{"compound": "trigonal Te", "method": "PBE+D3", "remark": "without LO-TO splitting", "highest zone-center phonon frequency [cm⁻¹]": 126, "experiment": "highest zone-centre phonon 140 cm⁻¹ (trigonal, 300 K, Raman scattering)"}
{"compound": "CaS2", "space_group": "I4/mmm", "method": "r2SCAN meta-GGA", "volume [Å³ per atom]": 24.3}
{"compound": "SSeZr", "system": "2D sheet, in the unit cell of TiSSe", "method": "DFT (PBEsol)", "density of states within about 0.2 eV of the Fermi level [states/eV per atom]": 0.277}
{"compound": "brookite O2Ti", "system": "biaxially strained by +2.4% in the (001) plane", "method": "DFT (PBEsol)", "longest distance from O to its first shell of neighbours [Å]": 2.047, "strain normal to the (001) plane [%]": -2.413}
{"compound": "AlFeO3", "space_group": "R-3, #148", "method": "DFT (PBEsol)", "computed smallest direct gap [eV]": 0.981}
{"compound": "B12PbSn", "space_group": "P4/mmm", "method": "GLLB-SC", "remark": "doubtful", "hole mass (harmonic mean over directions) [m_e]": 0.318}
{"compound": "Cu2GaO4Sc", "space_group": "P-3m1, #164", "method": "MACE-MPA-0 (machine-learned potential)", "bulk modulus [GPa]": 131}
{"compound": "CuGaLa2Ni8", "space_group": "P-6m2, #187", "method": "DFT (PBEsol)", "formation energy [eV per atom]": -0.34}
{"compound": "Cs2SnPbI6", "space_group": "P4/m", "method": "PET-OMat-S (machine-learned potential)", "remark": "without LO-TO splitting", "highest zone-center phonon frequency [cm⁻¹]": 107}
{"compound": "CoFe2Mn", "space_group": "Cmcm, #63", "method": "DFT-LDA", "density of states within about 0.2 eV of the Fermi level [states/eV per atom]": 0.998}
{"compound": "PtPdSe2S2", "system": "sheet, +1.6% biaxial strain in its plane", "method": "DFT (PBE)", "mean distance to the nearest neighbour [Å]": 2.317, "height between the outermost atoms [Å]": 5.866, "shortest distance from S to its first shell of neighbours [Å]": 2.300, "longest distance from S to its first shell of neighbours [Å]": 2.369}
{"compound": "Ba2FeNbO6", "space_group": "P4/mmm, #123", "method": "DFT (PBEsol)", "remark": "not the ground state", "lattice constant a [Å]": 3.986, "lattice constant c [Å]": 8.204, "density [g/cm³]": 6.619, "mean distance to the nearest neighbour [Å]": 2.132, "shortest distance from Nb to its first shell of neighbours [Å]": 1.961, "longest distance from Nb to its first shell of neighbours [Å]": 1.993}
{"compound": "PdPtTe2", "space_group": "C2/m, #12", "method": "DFT-LDA", "volume [Å³ per atom]": 21.9}
{"compound": "AuCl6Cs2In", "space_group": "Pmn21, #31", "system": "in the unit cell of Cs2AuInBr6", "method": "DFT (PBE)", "mean distance to the nearest neighbour [Å]": 2.733, "mean distance from the Cl site to its first shell of neighbours [Å]": 2.598}
{"compound": "Re2MoO9", "space_group": "I4/mmm", "system": "I4/mmm order with 56% unlike pairs", "method": "DFT (PBE)", "density of states within about 0.4 eV of the Fermi level [states/eV per atom]": 0.192, "energy relative to the P4/mmm order [meV/atom]": -6.960}
{"compound": "Hf3Si3P8", "space_group": "C2", "method": "PET-OMat-S+D3(BJ) (machine-learned potential)", "remark": "without LO-TO splitting", "highest zone-center phonon frequency [cm⁻¹]": 438}
{"compound": "ClTl", "space_group": "Fm-3m, #225", "method": "DFT (PBE)", "remark": "doubtful", "static dielectric constant": 24.8, "experiment": "ClTl (cubic, Pm-3m): static permittivity 31.9 (at 2 MHz)"}
{"compound": "NbCo4Ni3Si4", "space_group": "Pm", "method": "r2SCAN meta-GGA", "remark": "doubtful: it includes the strain energy of another functional's geometry", "formation energy [eV per atom]": -0.31}
{"compound": "K2PbClF6", "space_group": "Fm-3m", "system": "at 0.5 GPa", "method": "rev-vdW-DF2", "density of states within about 0.2 eV of the Fermi level [states/eV per atom]": 0.882}
{"compound": "TiMoCo4", "space_group": "F-43m", "method": "DFT-LDA", "density of states within about 0.2 eV of the Fermi level [states/eV per atom]": 1.740}
{"compound": "CuO", "space_group": "P42/mmc, #131", "system": "biaxially strained by -1.5% in the (001) plane", "method": "DFT (PBE)", "remark": "doubtful", "strain normal to the (001) plane [%]": 1.094}
{"compound": "Mo2NbReS8", "space_group": "Imm2, #44", "system": "biaxially strained by -1.5% in the (010) plane", "method": "PBE+D3(BJ)", "longest distance from S to its first shell of neighbours [Å]": 2.436, "strain normal to the (010) plane [%]": 0.525}
{"compound": "RuNbN2", "space_group": "P3m1", "method": "MACE-MPA-0 (machine-learned potential)", "volume [Å³ per atom]": 12.4}
{"compound": "Fe3MnNi4", "space_group": "P2/m, #10", "system": "biaxially strained by +0.75% in the (001) plane", "method": "CHGNet 0.3.0 (machine-learned potential)", "volume [Å³ per atom]": 11.4}